First-principles data

[PBEsol] wolframite-type zinc molybdenum oxide(001) surface, 9.7 Å thick layer: computed band gap = 2.69 eV [lab value: bulk ZnMoO4 (P2/c): band gap 3.17 eV (powder, diffuse reflectance)]
[AK13] Ag2ZnSiO4 [Pc], Pb replacing Si, 1 out of 4: computed widest DOS gap near the Fermi level E_F = 1.262 eV, computed occupied-unoccupied gap = 0.981 eV
[LDA+U] VGeO4(110) surface [I41md], 4.4 Å thick layer: ionization potential = 6.88 eV
[WC] YRhPO [P4/nmm], (101) surface, 10.5 Å film (remark: doubtful: it includes the strain energy of another functional's geometry): surface energy = 1.28 J/m²
[LDA] Hf2ZnC(10-10) surface [P63/mmc], 8.4 Å thick layer: mean density of states in a window of roughly ±0.2 eV centred on E_F = 0.683 states/eV per atom
[PET-OMAD-S (machine-learned potential)] Sc2SbTe [P4/mmm]: bulk elastic modulus = 70 GPa
[PET-OMat-S (machine-learned potential)] Sc3Ru2Cu [P4/mmm]: lowest zone-center optical phonon frequency (negative if imaginary) = 87.57 cm^-1
[r2SCAN] Pd3In(100) surface [Pmmn], 9.2 Å thick layer: computed band gap = 0.00 eV
[PBEsol] fergusonite LaNbO4 [C2/c], Lu substituting for Nb, 1 in 4: substitution energy E_sub = 3.62 eV
[r2SCAN] NaLiScSbS4 [P2/m]: Hill shear modulus = 34.31 GPa, VRH-averaged elastic modulus E = 84.58 GPa, energy of mixing ΔE_mix (reference states: Na2ScSbS4 and Li2ScSbS4, both in space group P2/m) = -1.405 meV/atom, Poisson's ratio ν_H in the Hill approximation = 0.232, speed of sound (longitudinal, polycrystalline) = 5.449 km/s, transverse sound velocity v_t of the polycrystalline aggregate = 3.217 km/s
[r2SCAN] Sc6Ga2O [Fm-3m], neutral Sc vacancy defect, calculated in a cell of 36 atoms: average outward relaxation of the first-neighbor shell around the defect = 0.071 Å, maximum host-atom displacement = 0.165 Å
[PET-MAD-S 1.6 (machine-learned potential)] SnGe5Si8 [Imm2], P replacing Ge (site 3 of 5), 1 out of 10: substitution energy E_sub = 0.35 eV
[r2SCAN+rVV10] pseudo-scheelite CsO4I(001) surface, 14.4 Å thick layer: computed band gap = 3.36 eV
[r2SCAN] Mo2AlC [R3m], Mn replacing Mo (site 2 of 2), 1 out of 14: mean density of states in a window of roughly ±0.4 eV centred on E_F = 0.526 states/eV per atom, spin polarization near the Fermi level = -1.51 %, net spin magnetic moment per cell = 3.578 μB, maximum local spin moment = 3.085 μB
[HSE06] Al2GeSiO7 [Cc], neutral O vacancy defect (site 4 of 7), calculated in a cell of 44 atoms: average outward relaxation of the first-neighbor shell around the defect = -0.088 Å, maximum host-atom displacement = 0.334 Å
[optB88-vdW] HfGe(001) surface [Fm-3m], 10.7 Å thick layer: work function Φ = 4.50 eV
[PET-OMat-S (machine-learned potential)] Sr2Pt3Al4Ge [P-4m2], Ga replacing Ge, 1 out of 4: substitution energy E_sub = -0.07 eV
[PBEsol] TiMoGe4 [C2/m], Zr replacing Ti, 1 out of 6: mean density of states in a window of roughly ±0.4 eV centred on E_F = 0.378 states/eV per atom
[HISS] Ti6Ni2N [C2/m]: computed band gap = 0.00 eV
[PBEsol] Mg3Pt7 [C2/m]: lowest zone-center optical phonon frequency (negative if imaginary) = 70.97 cm^-1
[optB88-vdW] Ta2Nb3Ru [Cmmm] (remark: doubtful: it includes the strain energy of another functional's geometry): formation enthalpy = -0.16 eV per atom
[PBEsol] MgRh2Zn3Si2 [P3m1], As replacing Si (site 1 of 2), 1 out of 8: substitution energy E_sub = 0.64 eV
[r2SCAN+rVV10+SOC] HfZrNb2Sn2 [I4mm], Al substituting for Sn (next to 4 Hf, 4 Nb and 1 Zr), 1 in 10: mean density of states in a window of roughly ±0.4 eV centred on E_F = 0.596 states/eV per atom
[BEEF-vdW] In3GaP2As2 [Fmm2], neutral As-on-P antisite, 32-atom cell, from the pure elements (remark: doubtful: it includes the strain energy of another functional's geometry): formation energy = 0.14 eV